Computed values

AlGa$_{2}$P$_{3}$ (Imm2), pressurized to 8 GPa by HSE06@PBE => theoretical smallest direct gap 2.587 eV
Ge$_{3}$Si (P3m1) by LDA => theoretical smallest direct gap 0.156 eV
Cd2TiO4 (Pbam) by PBEsol => theoretical smallest direct gap 1.351 eV
ScIn$_{3}$O$_{6}$ (Cm) by HSE06 => theoretical smallest direct gap 3.499 eV
zirconium titanate (P2$_{1}$) by PBEsol => theoretical smallest direct gap 2.665 eV [observed: ZrTiO4 (alloy, Pbcn): band gap 3.65 eV (diffuse reflectance at room temperature)]
lead zirconate titanate 50/50 (P4mm) by LDA => theoretical smallest direct gap 2.816 eV
2H-YCuO$_{2}$, pressurized to 6 GPa by HSE06 => theoretical smallest direct gap 4.277 eV
MgZnTe$_{2}$ (P$\bar{4}$m2) by mBJ => theoretical smallest direct gap 2.687 eV
Ag3BO3 (R-3c), +1.5% biaxial strain in the (0001) plane by HSE06@PBE => theoretical smallest direct gap 2.169 eV
CaFeSi2O6 (C2/c), no spin by AM05 => theoretical smallest direct gap 0.695 eV
HgZn$_{4}$S$_{5}$ (R3m) by PBE0 => theoretical smallest direct gap 2.517 eV
SrGa2As2 (P21/c) by PBE0@PBE => theoretical smallest direct gap 2.539 eV
K$_{4}$SbTaO$_{6}$ (P3) by r2SCAN => theoretical smallest direct gap 3.647 eV
YScTa$_{2}$O$_{8}$ (C2), [100]–[010] shear strain: +2.25% by PBE => theoretical smallest direct gap 3.867 eV
rutile-type cobaltous fluoride, at the lattice parameters of MnF$_{2}$ by PBE+U => theoretical smallest direct gap 3.566 eV
Hf$_{3}$SnO$_{8}$ (C2/m) by r2SCAN => theoretical smallest direct gap 3.410 eV
cubic BaTiO3 (Pm-3m) by PBEsol => theoretical smallest direct gap 1.886 eV [observed: band gap 3.41 eV (thermal gap from high-temperature equilibrium conductivity (above 600 C), conductivity minimum vs PO2)]
GaAl$_{7}$As$_{4}$Sb$_{4}$ (Cm) by HSE06@PBE => theoretical smallest direct gap 1.125 eV
wurtzite gallium mononitride, uniaxial [11$\bar{2}$0] strain of +1.5% by HSE06@PBE => theoretical smallest direct gap 3.114 eV [observed: unstrained GaN (wurtzite, P63mc): band gap 3.39 eV (298 K)]
indium(II) telluride (R3m) by PBE+D3 => theoretical smallest direct gap 0.217 eV [observed: InTe (I4/mcm): band gap 0.22 eV (polycrystal, optical absorption)]
rocksalt calcium monotelluride (Fm$\bar{3}$m) by HSE06@PBE => theoretical smallest direct gap 3.573 eV
Li$_{2}$TaNbO$_{6}$ (Amm2), biaxial ε$_{∥}$ = +4.5%, (100) plane by HSE06@PBE => theoretical smallest direct gap 5.508 eV
CuSbF$_{2}$Br$_{2}$ (Pmn2$_{1}$) by LDA => theoretical smallest direct gap 0.914 eV
BaSrZrPbO$_{6}$ (Pmm2), at the lattice parameters of BaSrTiPbO$_{6}$ by r2SCAN => theoretical smallest direct gap 3.293 eV
HgMgSe$_{2}$ (P3m1), pressurized to 1 GPa by LAK => theoretical smallest direct gap 0.841 eV
zirconium(IV) silicate (P$\bar{3}$m1) by PBEsol => theoretical smallest direct gap 4.060 eV
InGaS$_{2}$ (P$\bar{6}$m2), +4.5% biaxial (0001) strain at constant perpendicular cell length by PBE0@PBE => theoretical smallest direct gap 1.766 eV
Sn2SSe (Pmn21), at 2 GPa by GW (G0W0 from PBE) => theoretical smallest direct gap 1.045 eV
MgCdSe$_{2}$ (P3m1) by PBEsol0 => theoretical smallest direct gap 2.791 eV
CdZnO2 (P-6m2) by r2SCAN => theoretical smallest direct gap 0.512 eV
HfSi$_{5}$Ge$_{6}$ (Cm) by PBE (remark: doubtful: the gap is so narrow that the bands may be crossed or inverted) => theoretical smallest direct gap 0.440 eV
CsLuSeTe (Pmm2) by HSE06@PBE => theoretical smallest direct gap 2.252 eV